Computed values

DFT-PBEsol predicts that LuSc2LaO6 (#156) has a hole mass (harmonic mean over directions) of 1.288 m_e.

PET-OMat-S (machine-learned potential) gives Mo2TiCN2 (#156) a shear modulus (Hill average) of 180.3 GPa, a Young's modulus (Hill average) of 451.1 GPa, an elastic constant C11 of 542.4 GPa, an elastic constant C12 of 178.9 GPa, an elastic constant C13 of 153.0 GPa and an elastic constant C33 of 666.4 GPa.

PET-OMat-S (machine-learned potential) predicts that Ta3Si2 (#127) has a volume of 15.9 Å³/atom.

DFT-PBEsol gives Ag5Zn (Pmmm) a bulk modulus of 117 GPa.

DFT-PBEsol predicts that Fe2Pt5Ni (#139) has a magnetic moment of 1.11 μB/atom.

PBEsol+D3(BJ) predicts that Mg2SrCs2S4 (#12) ((001)-plane biaxial strain: +1.6%, cell clamped out of plane) has an energy relative to the unstrained cell of 3.634 meV/atom and a mean in-plane stress, positive in tension of 1.249 GPa.

DFT-r2SCAN gives NiTi2 (#139) a density of 5.920 g/cm³, a mean distance to the nearest neighbour of 2.605 Å, a lattice constant a of 2.993 Å, a lattice constant c of 9.670 Å and a mean distance from the Ni site to its 8 nearest neighbours of 2.605 Å.

DFT-r2SCAN gives Cd2GeO4 (#121) a hole mass (harmonic mean over directions) of 2.292 m_e.

PET-OMAD-S (machine-learned potential) gives NbTaSc2Se8 (#5) a volume of 22.1 Å³/atom.

MACE-MPA-0 (machine-learned potential) predicts that Ga2Cu4Ti3 (#189) has a lowest optical phonon at the zone centre (negative if imaginary) of 81.57 cm⁻¹.

DFT-r2SCAN predicts that InScLaMg (#216) has a formation energy of -0.36 eV/atom.

DFT-HSE06 predicts that Ga2CuAsS2 (#119) has a theoretical smallest direct gap of 1.200 eV.

mTASK predicts that AlGaS2Se (#8) has a hole mass (harmonic mean over directions) of 1.091 m_e.

DFT-PBEsol predicts that Ti2Hf5C7 (R3m) has a shear modulus (Hill average) of 38.96 GPa, a Young's modulus (Hill average) of 108.2 GPa, an elastic constant C11 of 225.6 GPa, an elastic constant C12 of 165.6 GPa and an elastic constant C13 of 133.9 GPa.

DFT-PBEsol predicts that CuAuV4C2 (#187) (remark: without LO-TO splitting) has a highest zone-center phonon of 737 cm-1.

optPBE-vdW predicts that GaInIr2 (#123) has a density of states within about 0.2 eV of the Fermi level of 0.359 states/eV per atom and a mean Fermi velocity of 6.933 10⁵ m/s.

r2SCAN+D3(BJ) gives MoSTe (#187) a lowest optical phonon at the zone centre (negative if imaginary) of 29.38 cm⁻¹.

PET-MAD-S 1.6+D3(BJ) (machine-learned potential) gives AuInS2 (R-3m) (+1% uniaxial strain along [0001]) an energy relative to the unstrained cell of 1.481 meV/atom and a uniaxial stress, positive in tension of 2.046 GPa.

DFT (LDA) predicts that ferroelectric LiTaO3 (R3c) has a volume of 10.2 Å³/atom. In experiments on it, the volume is 10.57 Å³/atom (293 K, diffraction).

optPBE-vdW predicts that Zr2Ta2GeSi (#99) has a formation energy of -0.23 eV/atom.

DFT-r2SCAN gives SnCoLa2 (#160) ((11-20)-plane biaxial strain: +1.6%, cell clamped out of plane) a mean distance to the nearest neighbour of 2.901 Å, a shortest distance from La to its first shell of neighbours of 3.052 Å and a longest distance from La to its first shell of neighbours of 3.834 Å.

DFT-r2SCAN gives AlTl2KF6 (#225) a lowest optical phonon at the zone centre (negative if imaginary) of -47.59 cm⁻¹.

MACE-MPA-0 (machine-learned potential) gives Co4NiNb (#216) (remark: without LO-TO splitting) a highest zone-center phonon of 346 cm-1.

DFT-HSE06 predicts that HHgOF (Pnma) has a theoretical band gap of 1.93 eV.

PET-OMat-S (machine-learned potential) predicts that TaRuNiAl (F-43m) has a shear modulus (Hill average) of 36.21 GPa, a Young's modulus (Hill average) of 102.6 GPa, an elastic constant C11 of 216.5 GPa, an elastic constant C12 of 200.8 GPa, an elastic constant C44 of 86.63 GPa and a Poisson's ratio (Hill average) of 0.417.

HSE06+D3(BJ) gives Te4Sb3AsBr4 (#8) an electron effective mass of 0.37 m_e.

DFT-PBEsol gives Zn3Co6SiGe2 (#65) (remark: doubtful: it relaxed to a cell whose proportions differ from the given one's by over 8%) a formation energy of -0.25 eV/atom.

PBEsol+D3(BJ) predicts that Hg3CdMgS5 (#160) ((10-10)-plane biaxial strain: -4.5%, cell clamped out of plane) has an energy relative to the unstrained cell of 44.70 meV/atom and a mean in-plane stress, positive in tension of -6.379 GPa.

PET-MAD-S 1.6 (machine-learned potential) gives SnGe3C8 (#156) (remark: without LO-TO splitting) a highest zone-center phonon of 1198 cm-1.

DFT-r2SCAN gives GaInSc2N4 (#10) (+1.6% (001) biaxial strain) a lattice constant a of 5.503 Å, a lattice constant b of 3.253 Å, a lattice constant c of 5.515 Å, a density of 5.925 g/cm³, a mean distance to the nearest neighbour of 2.244 Å and a shortest distance from Sc to its first shell of neighbours of 2.227 Å.

DFT-HSE06 gives Ru3Ir (#194) a volume of 13.4 Å³/atom.

DFT-PBEsol predicts that Cu2InGa (P4/mmm) has a density of states within about 0.2 eV of the Fermi level of 0.343 states/eV per atom, an elastic constant C11 of 95.27 GPa, an elastic constant C12 of 106.4 GPa, an elastic constant C13 of 85.89 GPa, an elastic constant C33 of 105.6 GPa and an elastic constant C44 of 3.92 GPa.